r²SCAN gives the (10-10) surface of TiCoSi (space group P-62m) (20.9 Å film) (remark: doubtful: it includes the strain energy of another functional's geometry) a surface energy of 3.04 J/m².
GGA-PBE gives AlB2-type magnesium diboride (space group P6/mmm) a density of states within about 0.4 eV of the Fermi level of 0.224 states/eV per atom.
r²SCAN predicts that BrClLi2 (space group P4/mmm) has a highest zone-centre vibration of the computed cell of 266.8 cm⁻¹ and an energy of mixing from LiCl and LiBr in the Fm-3m structure of 15.77 meV/atom.
r²SCAN predicts that a sheet of Mo2S3Se (space group Pm) (1 layer) (remark: doubtful) has a hole mass (harmonic mean over directions) of 3.149 m_e.
HSE predicts that the (110) surface plane of orthorhombic tridymite (silica) (space group C2221) (13.2 Å slab) has an ionization potential of 7.62 eV. When SiO2 (amorphous) is measured, the ionisation energy is 9.4 eV.
GGA-PBEsol predicts that the (110) surface of TiCrN2 (space group P4/mmm) (6.2 Å film) has a mean distance to the nearest neighbour of 2.041 Å, a distance between the film's outermost nuclei of 4.264 Å and a shortest distance between two atoms of 1.967 Å.
PET-OMat-S (machine-learned potential) gives wulfenite (lead molybdate) a volume of 15.5 Å³ per atom. Measurements on PbMoO4 (I41/a) find a volume of 14.88 Å³/atom (diffraction).
GGA-PBEsol predicts that Si2CGe (space group P3m1) has a density of states within about 0.2 eV of the Fermi level of 0.254 states/eV per atom and a mean Fermi velocity of 5.606 10⁵ m/s.
HSE gives Al2As3In3P2 (space group Cm) a theoretical widest gap near the Fermi level of 1.082 eV and a theoretical gap between filled and empty levels of 1.082 eV.
PET-OMAD-S (machine-learned potential) predicts that CdMg3S3Se (space group R3m) has a bulk modulus of 54 GPa.
GGA-PBE predicts that Al6WO12 (space group R-3) has a volume of 9.3 Å³ per atom.
GGA-PBE gives a substitutional Ga impurity at the Ta site (site 2 of 2) in tantalum carbide (space group P63mc) (1 of 16 replaced) a substitution energy of 2.06 eV.
r²SCAN predicts that a freestanding sheet of 3R-molybdenum diselenide (1L) has an ionization potential of 5.49 eV.
r2SCAN+D3(BJ)-ATM gives a (010) film of SnSiO4 (about 10 Å thick ({110} on the underlying tetragonal axes)) an electron affinity of 5.59 eV.
GGA-PBE predicts that the (010) orthorhombic tungsten diphosphide surface (5.6 Å slab) has a density of states within about 0.2 eV of the Fermi level of 0.779 states/eV per atom.
GGA-PBEsol gives the neutral O vacancy in lithium scandate (space group I41/amd) (32-atom supercell, referenced to the pure elements) a defect formation energy of 6.86 eV.
GGA-PBEsol predicts that In4GaSb5 (space group Imm2) has an energy of formation of -0.07 eV per atom.
PET-OMat-S (machine-learned potential) gives the neutral Mg vacancy (6-fold site) in magnesium antimonide (space group C2/m) ((10-10) biaxial strain ε = -2%, 30-atom cell, Mg-rich limit) a defect formation energy of 1.46 eV.
GGA-PBEsol predicts that CaO6SnSrTi (space group I-4) has a mean electron mass of 0.75 electron masses.
LDA gives Cr3Si2V3 (space group R32) a theoretical band gap of 0.00 eV.
GFN1-xTB (tight binding) predicts that GeSi (space group Iba2) has a density of states within about 0.4 eV of the Fermi level of 0.186 states/eV per atom.
GGA-PBE predicts that CdS5Zn4 (space group I-4m2) has a lowest optical phonon at the zone centre (negative if imaginary) of 33.99 cm⁻¹.
r²SCAN gives the (110) B19 AuTi surface (space group Pmma) (4.9 Å slab) a density of states within about 0.2 eV of the Fermi level of 0.952 states/eV per atom, a spin polarisation near the Fermi level of 19.71 % and a largest spin moment on one atom of 0.895 μB.
GGA-PBEsol gives FeNiRh2 (space group P-6m2) (remark: doubtful) a volume of 12.0 Å³ per atom.
vdW-DF-cx gives marcasite FeTe2 (space group Pnnm) (remark: doubtful: it includes the strain energy of another functional's geometry) an energy of formation of -0.09 eV per atom. When FeTe2 (Pnnm) is measured, the formation enthalpy is -17.2 kcal/mol (298 K).
HSE predicts that Cd2MgO4Zn (space group P3m1) has a theoretical widest gap near the Fermi level of 1.504 eV and a theoretical gap between filled and empty levels of 1.504 eV.
TPSS predicts that Hf4TaNb3Re4 (space group P2/m) (remark: doubtful: it includes the strain energy of another functional's geometry) has an energy of formation of -0.27 eV per atom.
GGA-PBE gives the (110) cerium monosulfide surface (space group Fm-3m) (22.1 Å slab) a work function of 2.44 eV. Experimentally, CeS (phase not stated) has a work function of 3.95 eV (1700 K, thermionic emission).
GGA-PBE gives a neutral N vacancy in AlN (space group F-43m) (54-atom cell, Al-rich) a defect formation energy of 2.87 eV.
SevenNet-l3i5 (machine-learned potential) gives the (10-10) δ′-niobium nitride surface (7.8 Å slab) a surface energy of 1.97 J/m².
GGA-PBE gives C2NbTa (space group P4/mmm) a volume of 11.2 Å³ per atom.
PBE+rVV10L gives S2Se4Sn3 (space group Cm) a hole mass (harmonic mean over directions) of 0.462 m_e.